First-principles data

When the (11-20) surface of rhombohedral Be₄CdS₃Se₂ (R3m) (7.2 Å film) is calculated with PBEsol, the ionization energy is 6.06 eV.
We ran PBE+D3(BJ) on the (11-20) surface of rhombohedral ordered ZnS₀.₅Se₀.₅ (R3m) (5.8 Å film) and found that its ionization energy is 5.81 eV.
When the (11-20) surface of trigonal AlBNP (P3m1) (9.5 Å film) is calculated with rev-vdW-DF2, the ionization energy is 5.33 eV.
When a (11-20)-oriented slab of aluminium nitride (about 11 Å thick) is calculated with HSE06@PBE, the ionization energy is 6.69 eV.
When the (1 0 0) surface of monoclinic cadmium zinc sulfide Cd₂ZnS₃ (C2) (12.0 Å film) is calculated with PBEsol, the ionization energy is 6.02 eV.
When the (1 1 0) surface of rock-salt tin(II) selenide (8.4 Å film) is calculated with LDA, the ionization energy is 4.74 eV. As measured, SnSe (orthorhombic (GeS-type, Pnma)) has an ionisation energy of 4.92 eV ((100) face, XPS secondary cut-off).
When an atomically thin sheet of monoclinic sodium hexachloroniobate(V) (P2₁/c) (1 layer) is calculated with HSE06@PBE, the ionization energy is 8.61 eV.
We ran HSE03 on an atomically thin sheet of tin platinum sulfide SnPtS₄ and found that its ionization energy is 6.60 eV.